## cubic HfPbSe3 in Pm-3m
r2SCAN50 results
volume: 26.8 Å³/atom

## triclinic C2H7N3Se2 in P-1
r2SCAN+rVV10 results
volume: 10.4 Å³/atom

## MgGeZnSe3 in P3m1
SevenNet-0 (machine-learned potential) results
volume: 23.4 Å³/atom

## monoclinic CaFeN2Sr in C2/m, -0.75% [100] uniaxial strain
PET-OMat-S (machine-learned potential) results
volume: 17.5 Å³/atom

## orthorhombic Gd2NiO5Pb in Immm
DFT (PBEsol) results
volume: 13.3 Å³/atom

## monoclinic cesium uranyl chloride in C2/m, (001) biaxial strain, ε = +2.25%
DFT (PBEsol) results
volume: 29.3 Å³/atom
measured: unstrained Cs2UO2Cl4 (C2/m): volume 28.39 Å³/atom (20 K, diffraction)

## orthorhombic AuCdPd2Zn in Cmcm
HSE06 hybrid DFT results
volume: 16.1 Å³/atom

## B2 NiGa in Pm-3m
GAM results
volume: 12.3 Å³/atom
measured: volume 12.09 Å³/atom (diffraction)